First-principles data

formula  symmetry  system  method  result  observed
titanium nickel silicide (TiNi15Si4)  P4/mmm, No. 123  (113) surface plane, no spin  r²SCAN  work function Φ 4.82 eV  -
ThTeSe  Pnma  -  r2SCAN+rVV10  heat of formation -1.82 eV atom⁻¹  -
Zn2TiGe2O8  Cmc21, No. 36  -  r²SCAN  magnetic moment 0.00 μ_B/atom  -
Ti2GeO6  Pbcn, No. 60  -  DD-r2SCANH with spin-orbit coupling  bandgap difference (lowest direct − fundamental, DD-r2SCANH) 0.16 eV  -
ThGeO4  I41/amd  neutral Ge vacancy  r²SCAN  net magnetic moment of the vacancy supercell relative to the pristine supercell 0.00 μB  -
HfNi2Pt intermetallic  P4/mmm, No. 123  (111) surface plane, no spin  r²SCAN  work function Φ 4.82 eV  -
Ba2ScWO5N  I4mm  -  TASK  computed bandgap 2.89 eV  -
Te2O5  P21  -  HSE  heat of formation -0.87 eV atom⁻¹  -
GdBeBO4  P1, No. 1  -  r²SCAN  rigidity modulus 95 GPa; E 242 GPa  -
tungsten molybdenum oxide (WMoO6)  P3m1, No. 156  -  r²SCAN  heat of formation -2.16 eV atom⁻¹  -
Ra3SiO5  I4/mcm, No. 140  -  G₀W₀@r2SCAN (with r2SCAN's spin-orbit coupling added)  computed Eg^dir (G0W0+SOC) 5.16 eV; computed difference between the direct and fundamental band gaps (G0W0+SOC) 0.00 eV  -
AgCuCdSnSe4  I-4, No. 82  -  HSE  computed bandgap 0.60 eV  -
rhombohedral zinc thioindate  -  -  r2SCAN+rVV10  mass density 4.42 g/cc; energy relative to competing phases 79 meV atom⁻¹; cohesive energy per atom 3.51 eV atom⁻¹  density = 4.38 g/cm³ ((III)a layered polytype)
KTaO3  Pm-3m  -  GGA-PBEsol  rigidity modulus 129 GPa; E 319 GPa  shear modulus = 124 GPa, Young's modulus = 316 GPa
hafnium vanadium oxide (HfV4O12)  R-3, No. 148  elements: metals  HSE  ΔE for the lowest-energy site swap of two unlike atoms 0.47 eV  -
layered LiCoO2  R-3m  -  r²SCAN  heat of formation -1.75 eV atom⁻¹  formation enthalpy = -679.6 kJ/mol, or -1.761 eV/atom (powder, 300 K)